DFT results

Crystal  Method  Atomic volume [Å3/atom]  measured
CrVO4-type AlPO4  DFT (PBEsol)  9.7  AlPO4 (P3121): volume 12.86 Å³/atom (diffraction)